First-principles data

Task: estimate the PBEsol result for orthorhombic SrP6 [No. 70] (4 GPa).
Answer: a-axis length 5.081 Å, cell parameter along the b axis 10.73 Å, lattice constant c 18.75 Å, density ρ 3.553 g/cm³, mean nearest-neighbour distance 2.357 Å and shortest Sr nearest-neighbour distance 2.933 Å

Q: What does PBEsol give for orthorhombic KNbS3 [No. 38] (-2.4% uniaxial strain parallel to [001]) (remark: doubtful: the k-mesh, or the interpolation on it, may be too coarse)?
A: The E(ε) − E(0) is 1.709 meV/atom.

Q: What does PET-OMAD-S (machine-learned potential) give for tetragonal ZrTi2Pd5 [No. 123]?
A: The average volume per atom is 15.7 Å³ per atom.

Q: What does revTPSS give for monoclinic Mn2SeTe [No. 8]?
A: The net magnetic moment μ is 0.00 Bohr magnetons per atom.

Q: What does HSE12s give for monoclinic Pb3SSe2 [No. 12] (ordered Immm structure) (remark: doubtful: it includes the strain energy of another functional's geometry)?
A: The configurational energy (C2/c ordering taken as zero) is 0.197 meV/atom.

Q: What does PBEsol give for orthorhombic CsRb3P2F10 [No. 25]?
A: The lowest zone-center optical phonon frequency (negative if imaginary) is 38.03 cm^-1, the ε_∞ (isotropic average) is 2.207 and the n_∞ (orientational average) is 1.486.

Q: What does revTPSS give for trigonal Zr2PtS6 [No. 164]?
A: The m_h* (harmonic average over directions) is 1.057 m₀.

Q: What does PET-OMat-S (machine-learned potential) give for monoclinic Cr3Al4Ga4 [No. 8]?
A: The average volume per atom is 14.2 Å³ per atom.

Q: What does PBEsol give for tetragonal U2Pd2Sn [No. 127]?
A: The density of states within about 0.2 eV of the Fermi energy is 3.042 states/eV per atom, the spin polarization near the Fermi level is 75.83 % and the largest atomic spin magnetic moment is 1.841 μ_B.
When U2Pd2Sn (P4/mbm) is measured, the ordered moment is 1.89 μB (for U).

Task: estimate the HSE06+D3(BJ) result for monoclinic Mo3SSe5 [No. 8] (ε_biax = -0.75% in the (001) plane).
Answer: calculated energy band gap 1.34 eV

Task: estimate the r2SCAN result for tetragonal LiLa2AuO2S2 [No. 115].
Answer: average electron effective mass 0.38 m₀

Task: estimate the r²SCAN-L result for monoclinic Cu2In [No. 12].
Answer: formation energy per atom 0.06 eV per atom
When Cu2In (η, P63/mmc) is measured, the formation enthalpy is -24 kJ/mol.

Q: What does HSE06 give for tetragonal Al5PAs2Sb2 [No. 119]?
A: The average electron effective mass is 0.22 m₀.

Task: estimate the r2SCAN result for orthorhombic PdAu2Fe4 [No. 65].
Answer: net magnetic moment μ 1.72 Bohr magnetons per atom

Task: estimate the r2SCAN result for cubic In6Al2O [No. 225] (remark: without LO-TO splitting).
Answer: top zone-centre optical mode 201 cm^-1

Task: estimate the LDA result for orthorhombic Li2MgCl2Br2 [No. 65].
Answer: formation energy per atom -1.93 eV per atom